{"formula": "Al₂PAs", "sg": "R3m, No. 160", "xc": "PBEsol", "frequency of the lowest Γ-point optical mode (negative values denote imaginary frequencies) [1/cm]": 85.77}
{"formula": "NbVCSi", "sg": "P4/mmm, No. 123", "xc": "MACE-MPA-0 (machine-learned potential)", "enthalpy of formation [eV per atom]": -0.05}
{"formula": "Zr₄S₇Se", "sg": "R3m, No. 160", "xc": "PBEsol", "remark": "doubtful: it includes the strain energy of another functional's geometry", "enthalpy of formation [eV per atom]": -1.63}
{"formula": "KOs₂S₆ (potassium osmium sulfide)", "sg": "Fd-3m, No. 227", "xc": "PET-OMat-S (machine-learned potential)", "V/N [Å^3/atom]": 24.7}
{"formula": "W₃MoS₂Se₆", "sg": "P3m1, No. 156", "case": "+2.4% uniaxial strain parallel to [11-20]", "xc": "rev-vdW-DF2", "harmonic average of the effective mass of holes over crystal directions [m0]": 0.887}
{"formula": "RuSi2", "sg": "Fm-3m", "xc": "PBE", "density of electronic states g(E) within roughly 0.2 eV on either side of the Fermi level [states/eV per atom]": 0.759, "mean Fermi speed [10⁵ m/s]": 5.616}
{"formula": "InGa₄AlP₆ (indium gallium aluminum phosphide)", "sg": "R3, No. 146", "xc": "MACE-MPA-0 (machine-learned potential)", "remark": "without LO-TO splitting", "maximum zone-center phonon frequency (no LO-TO splitting) [1/cm]": 406}
{"formula": "BN", "sg": "P-6m2", "case": "-2.4% biaxial strain in the (0001) plane", "experiment": "BN (hexagonal (layered), P63/mmc): smallest direct gap 6.42 eV (film, 300 K, photocurrent excitation spectroscopy)", "xc": "GW (G₀W₀@PBE)", "theoretical minimum direct band gap [eV]": 6.366}
{"formula": "V₂Nb₄C₃ (vanadium niobium carbide)", "sg": "P-3m1, No. 164", "xc": "PBE", "density ρ [g/cm³]": 7.158, "average distance from each atom to its closest neighbor [Å]": 2.132, "unit cell dimension a [Å]": 3.070, "lattice parameter c [Å]": 14.48, "avg. NN distance at the V site (3 neighbors) [Å]": 2.067}
{"formula": "TiRuFe2O6", "sg": "R3", "xc": "PET-OMat-S (machine-learned potential)", "frequency of the lowest Γ-point optical mode (negative values denote imaginary frequencies) [1/cm]": 143.4}
{"formula": "Sr₂HfTiO₆ (strontium hafnium titanium oxide)", "sg": "C2/m, No. 12", "xc": "PBE", "remark": "doubtful", "effective mass of electrons [m0]": 0.77}
{"formula": "Lu₂ScAlO₆ (lutetium scandium aluminum oxide)", "sg": "R-3, No. 148", "case": "[1-100], [0001] shear strain component = +1.5%", "xc": "PBEsol", "theoretical energy band gap [eV]": 4.16}
{"formula": "HgZnSe2", "sg": "R-3m", "xc": "PET-MAD-S 1.6 (machine-learned potential)", "frequency of the lowest Γ-point optical mode (negative values denote imaginary frequencies) [1/cm]": -73.94}
{"formula": "Y₂Sc₂InN₅ (yttrium scandium indium nitride)", "sg": "I4/mmm, No. 139", "case": "biaxial ε_∥ = +1%, (001) plane", "xc": "PBE", "unit cell dimension a [Å]": 3.380, "lattice parameter c [Å]": 23.49, "density ρ [g/cm³]": 5.601, "average distance from each atom to its closest neighbor [Å]": 2.277, "shortest In nearest-neighbour distance [Å]": 2.390, "d_max from In to its first coordination shell [Å]": 2.493}
{"formula": "InTe (indium telluride)", "sg": "P-6m2, No. 187", "experiment": "InTe (Fm-3m): volume 29.22 Å³/atom (diffraction)", "xc": "LDA", "V/N [Å^3/atom]": 34.3}
{"formula": "RbLaTi2O6", "sg": "P4/mmm", "xc": "RPBE", "theoretical minimum direct band gap [eV]": 1.942}
{"formula": "tetragonal PbTiO₃", "case": "-1.5% biaxial strain parallel to (110), zero out-of-plane strain", "experiment": "unstrained PbTiO3 (tetragonal perovskite, P4mm): highest zone-centre phonon 626.8 cm⁻¹ (ceramic, 300 K, unpolarised Raman)", "xc": "PBEsol", "remark": "without LO-TO splitting", "maximum zone-center phonon frequency (no LO-TO splitting) [1/cm]": 633}
{"formula": "CdGa2S4", "sg": "Fd-3m", "case": "+2.4% uniaxial strain along [001], other dimensions held", "experiment": "unstrained CdGa2S4 (I-4): electron mass 0.21 m_e (single crystal, along c, 10 K, analysis of measured exciton spectra)", "xc": "PBEsol", "effective mass of electrons [m0]": 0.10}
{"formula": "MgAg2SiO4", "sg": "I-4", "xc": "HSE06@PBE", "theoretical energy band gap [eV]": 2.25}
{"formula": "CuF₂ (copper fluoride)", "sg": "P4₂/mnm, No. 136", "experiment": "CuF2 (monoclinic distorted rutile, P21/c): ordered moment 0.75 μB (for Cu, neutron powder diffraction)", "xc": "r²SCAN+D3(BJ)-ATM", "density of electronic states g(E) within roughly 0.2 eV on either side of the Fermi level [states/eV per atom]": 0.427, "degree of spin polarisation around E_F [%]": -100, "maximum site-projected spin moment [Bohr magnetons]": 0.771}
{"formula": "SnWO₅ (tin tungsten oxide)", "sg": "Pm, No. 6", "xc": "TPSS", "remark": "doubtful", "harmonic average of the effective mass of holes over crystal directions [m0]": 2.132}
{"formula": "Pd5Hg", "sg": "P3m1", "case": "-1% biaxial strain in the (11-20) plane", "xc": "SevenNet-0 (machine-learned potential)", "strain energy [meV per atom]": 1.235, "average in-plane stress (tensile positive) [GPa]": -1.159}
{"formula": "HfVS₂Se₂", "case": "two-dimensional crystal", "xc": "PW91", "density of electronic states g(E) within roughly 0.2 eV on either side of the Fermi level [states/eV per atom]": 0.436, "degree of spin polarisation around E_F [%]": 83.64, "maximum site-projected spin moment [Bohr magnetons]": 1.129}
{"formula": "PdIr₃GeSi", "sg": "Pmma, No. 51", "xc": "MACE-MPA-0 (machine-learned potential)", "V/N [Å^3/atom]": 14.5}
{"formula": "B2 MgAg", "sg": "Pm-3m, No. 221", "case": "+1.5% uniaxial strain parallel to [110]", "xc": "PBE+SOC", "remark": "without LO-TO splitting", "maximum zone-center phonon frequency (no LO-TO splitting) [1/cm]": 213}
{"formula": "Au-Cu-Sn compound Au₂CuSn", "sg": "P3m1, No. 156", "xc": "PET-OMat-S (machine-learned potential)", "V/N [Å^3/atom]": 19.1}
{"formula": "In₃NAs₂", "sg": "Imm2, No. 44", "xc": "mBJ", "theoretical energy band gap [eV]": 0.00}
{"formula": "CdZnSe₂ (cadmium zinc selenide)", "sg": "P3m1, No. 156", "xc": "PBEsol", "shear modulus (VRH average) [GPa]": 19.64, "Hill-averaged Young's modulus [GPa]": 52.81, "elastic stiffness coefficient c11 [GPa]": 80.97, "elastic stiffness coefficient c12 [GPa]": 44.18, "elastic stiffness coefficient c13 [GPa]": 38.71}
{"formula": "Ag₂As₂S₃Te₃", "sg": "Cm, No. 8", "xc": "LAK", "remark": "doubtful: it includes the strain energy of another functional's geometry", "enthalpy of formation [eV per atom]": 0.01}
{"formula": "ScInSi2O7", "sg": "C2", "case": "at 3 GPa", "xc": "optB88-vdW", "effective mass of electrons [m0]": 0.54}
{"formula": "MgCd3O4", "sg": "Amm2", "xc": "PBEsol", "enthalpy of formation [eV per atom]": -1.40}
{"formula": "TiMoRu₂N₂ (titanium molybdenum ruthenium nitride)", "sg": "P4mm, No. 99", "xc": "PBEsol", "V/N [Å^3/atom]": 11.7}